DFT results

[r2SCAN] CuBiO2 (copper bismuth oxide) [Immm]: V/N = 16.5 Å3/atom
[Tersoff (force field)] 4H-Ge [P63/mmc], started as P63/mmc: V/N = 22.6 Å3/atom; vs measured: Ge (Fd-3m): volume = 22.64 Å³/atom (298 K, diffraction)
[PET-OMat-S (machine-learned potential)] InGaAlP3 (indium gallium aluminum phosphide) [P3m1]: V/N = 22.6 Å3/atom
[PET-OMat-S (machine-learned potential)] PbPdO2 (lead palladium oxide) [Imma], [001] axis strained uniaxially by -0.75%: V/N = 15.7 Å3/atom; vs measured: unstrained PbPdO2 (Imma): volume = 15.05 Å³/atom (diffraction)
[MACE-MPA-0 (machine-learned potential)] ordered Sn0.5Si0.5O2 [F-43m]: V/N = 22.9 Å3/atom
[r2SCAN] In2AlP2As [Imm2]: V/N = 24.6 Å3/atom
[vdW-DF-cx] Ti2IrCo2Al [Amm2]: V/N = 13.3 Å3/atom
[PET-MAD-S 1.6 (machine-learned potential)] Ti4CN [I-4m2], [100] axis strained uniaxially by +2%: V/N = 13.1 Å3/atom
[MACE-MPA-0 (machine-learned potential)] ordered In0.5Al0.25Ga0.25As [P3m1], under 3 GPa: V/N = 25.4 Å3/atom
[r²SCAN+D3(BJ)-ATM] AlGaSe2Te [R3m]: V/N = 23.6 Å3/atom
[r2SCAN] Zr4WSi5 (zirconium tungsten silicide) [R-3m], under 6 GPa: V/N = 18.0 Å3/atom
[PBEsol] ordered YIn0.5Ga0.5S3 [P-6m2], under 6 GPa: V/N = 21.8 Å3/atom